Crystal, Symmetry, Case, Theory, Remark, Maximum zone-center phonon frequency (no LO-TO splitting) [1/cm], lab value
GaPt2Sc, "P4/mmm, tetragonal", -, PBEsol, without LO-TO splitting, 302, -
Y2CuGe, Amm2, -, r2SCAN, without LO-TO splitting, 194, -
BaMgAg2, R-3m, -, PBEsol, without LO-TO splitting, 242, -
spinel GeSi2N4, -, pressure: 2.5 GPa, PBEsol, without LO-TO splitting, 940, -
TaZr2N3, "Immm, orthorhombic", same cell size and shape as Zr2VN3, MACE-MPA-0 (machine-learned potential), without LO-TO splitting, 516, -
h-boron nitride, -, -, r2SCAN+rVV10, without LO-TO splitting, 1371, "highest zone-centre phonon 1370 cm⁻¹ (hexagonal, Lorentz oscillator parameters from literature infrared data)"
CuRu, "Amm2, orthorhombic", -, SevenNet-l3i5 (machine-learned potential), without LO-TO splitting, 266, -
CdHgC4N4Se3S, P1, -, MACE-MPA-0 (machine-learned potential), without LO-TO splitting, 2152, -
CsNO3, Pmmn, -, PBEsol, without LO-TO splitting, 1389, -
scheelite-type LuVO4, I41/a, "+2.4% biaxial strain in the (110) plane, other dimensions held", r2SCAN, without LO-TO splitting, 821, unstrained LuVO4 (I41/a): highest zone-centre phonon 830 cm⁻¹ (Raman)
Sr2CuO3 (distrontium copper trioxide), "Immm, orthorhombic", -, SevenNet-0 (machine-learned potential), without LO-TO splitting, 471, -
ordered RbMg0.5Cd0.5As, "P-4m2, tetragonal", -, r2SCAN, without LO-TO splitting, 255, -
MoTiNb2, "Cmm2, orthorhombic", -, MACE-MPA-0 (machine-learned potential), without LO-TO splitting, 198, -
InHfS2, "R-3m, rhombohedral", -, SevenNet-l3i5 (machine-learned potential), without LO-TO splitting, 343, -
AlGaPd, "F-43m, cubic", -, PBEsol, without LO-TO splitting, 253, -
LiNa2N9, "C2/m, monoclinic", -, PBEsol+D3(BJ)-ATM, without LO-TO splitting, 2192, -
Al3PtTi2, "Cmmm, orthorhombic", -, HISS, without LO-TO splitting, 373, -
MnRh4, I4/m, -, r2SCAN, not the ground state; without LO-TO splitting, 221, -
CdHe2HfF6, Fm-3m, on the lattice of CdHe2TiF6, r2SCAN, without LO-TO splitting, 749, -
vacancy-ordered double perovskite rubidium hexachlorostannate(IV), -, -, PBEsol, without LO-TO splitting, 299, "highest zone-centre phonon 318 cm⁻¹ (at room temperature, by Raman spectroscopy, on small crystals)"
ordered Hg0.25Cd0.75O, "Pmmm, orthorhombic", -, PET-OMat-S (machine-learned potential), without LO-TO splitting, 365, -
Li2O (dilithium oxide), "P4_2/mnm, tetragonal", -, PBEsol, without LO-TO splitting, 692, "Li2O (antifluorite, Fm-3m): highest zone-centre phonon 520 cm⁻¹ (powder, Raman spectroscopy)"
Cu3Mg3S4Te2, "P3m1, trigonal", -, PET-OMat-S (machine-learned potential), without LO-TO splitting, 386, -
RuYSi, "P-6m2, hexagonal", -, PET-OMAD-S (machine-learned potential), without LO-TO splitting, 391, -
CaTeO4 (calcium tellurate), "P2/c, monoclinic", -, HSE06, without LO-TO splitting, 822, -
Sc2CSb, "P6_3/mmc, hexagonal", -, r2SCAN, without LO-TO splitting, 535, -
Sr3Na3AsSb2, "P-62m, hexagonal", -, PET-OMat-S (machine-learned potential), without LO-TO splitting, 194, -
AuCsICl, "Cm, monoclinic", -, PBEsol, without LO-TO splitting, 324, -
ordered In0.25Ga0.5Al0.25As, "Amm2, orthorhombic", "-3% [100] uniaxial strain, lateral dimensions fixed", PBEsol, without LO-TO splitting, 363, -
Mn2CoFe3, "P4/mmm, tetragonal", -, MEAM (force field), without LO-TO splitting, 264, -
CuNiCa2, "Amm2, orthorhombic", -, MACE-MPA-0 (machine-learned potential), without LO-TO splitting, 206, -
ZnCuY2P2O2, "P-4m2, tetragonal", same cell size and shape as Y2CuZnAs2O2, PBEsol, without LO-TO splitting, 524, -